DFT results

Compound  Space group  Case  Functional  Remark  Result  expt.
scandium tungsten oxide ScWO4  Cmmm, #65  -  HSE06  without LO-TO splitting  top optical phonon 867 cm-1  -
post-perovskite GeMgO3  Cmcm, #63  under biaxial strain of +0.5% in the (001) plane  optB88-vdW  doubtful  hole mass (harmonic mean over directions) 1.721 m_e  -
yttrium platinum germanide YPt2Ge2  P4/nmm, #129  at p = 6 GPa  PBEsol  -  change in volume -4.406 %  -
cesium cobalt hydride Cs2CoH4  I4/mmm, #139  -  SevenNet-0 (machine-learned potential)  without LO-TO splitting  top optical phonon 1788 cm-1  -
ZrPd intermetallic  P4/nmm, #129  -  SCAN  -  energy of formation -0.68 eV/atom  ZrPd (Cm): formation enthalpy -122.6 kJ/mol (high-temperature mixing calorimetry at 1400 K)
GaS3Sc3Se3  R3, #146  -  MACE-MPA-0 (machine-learned potential)  without LO-TO splitting  top optical phonon 274 cm-1  -
Co2Pt3Ni3 intermetallic  Cm, #8  -  EAM (force field)  -  volume 12.4 Å³/atom  -
zinc aluminum tin oxide ZnAl2SnO6  R3, #146  R3 ordered phase, 77% dissimilar pairs  HSE06  -  volume 9.8 Å³/atom  -
Nb4Ta3Mo2  P-3m1  -  PET-OMat-S (machine-learned potential)  -  volume 17.7 Å³/atom  -
Cu7PtAu intermetallic  Imm2, #44  under biaxial strain of +1.6% in the (100) plane  EAM (force field)  -  energy relative to the unstrained cell 3.008 meV/atom; mean in-plane stress, positive in tension 2.368 GPa  -
zirconium platinum nickel silicide Zr2PtNiSi4  Cmc21, #36  under biaxial strain of +2.25% in the (001) plane  PET-MAD-S 1.6 (machine-learned potential)  -  volume 16.2 Å³/atom  -
lithium zirconium iridium silicide LiZrIrSi  F-43m, #216  -  HSE06  -  density 9.048 g/cm³; mean distance to the nearest neighbour 2.668 Å; lattice constant a 6.160 Å; mean distance from the Zr site to its 8 nearest neighbours 2.668 Å  -
AgCuPdSn intermetallic  Pmmm, #47  -  SG4  -  lowest optical phonon at the zone centre (negative if imaginary) 67.94 cm⁻¹  -
AuCu2InSe4Ti  P-42m, #111  -  DSH  -  theoretical band gap 2.17 eV  -
Nb4W2RhCu  R-3m  -  SevenNet-0 (machine-learned potential)  -  shear modulus (Hill average) 20.65 GPa; Young's modulus (Hill average) 59.88 GPa; elastic constant C11 242.1 GPa; elastic constant C12 184.8 GPa; elastic constant C13 172.2 GPa; elastic constant C33 262.2 GPa  -
Mo2Se2TaTe4  P3m1, #156  -  BEEF-vdW  -  density of states within about 0.2 eV of the Fermi level 0.497 states/eV per atom  -
Sc2IrCo intermetallic  P4/mmm, #123  P4/mmm ordered phase, 67% dissimilar pairs  PBEsol  -  lattice constant a 4.445 Å; lattice constant c 3.147 Å; density 9.109 g/cm³; mean distance to the nearest neighbour 2.723 Å  -
MgSc4Al5 intermetallic  P4/mmm, #123  under biaxial strain of -1.5% in the (001) plane  PET-MAD-S 1.6 (machine-learned potential)  -  energy relative to the unstrained cell 1.302 meV/atom; mean in-plane stress, positive in tension -0.687 GPa  -
ordered Ga0.2Al0.8N  I4/m, #87  -1.5% [100] uniaxial strain  PBEsol  -  hole mass (harmonic mean over directions) 0.606 m_e; energy relative to the unstrained cell 2.427 meV/atom; uniaxial stress, positive in tension -6.100 GPa  -
hafnium nickel oxide Hf3NiO  Cmcm, #63  -  PBEsol  -  bulk modulus 180 GPa  -
ordered GaTe0.5Se0.5  P-6m2, #187  -  r2SCAN+D3(BJ)  -  volume 27.5 Å³/atom  -
IrNiCu3Al5 intermetallic  Cm, #8  -  r2SCAN  -  energy of formation -0.46 eV/atom  -
At2Cl2Cs2Sn  I4/mmm, #139  -  PBEsol  without LO-TO splitting  top optical phonon 111 cm-1  -
HfZrMoTiO8  P222  +1.6% uniaxial strain along [010], other dimensions held  vdW-DF-cx  -  net moment 0.17 μB/atom  -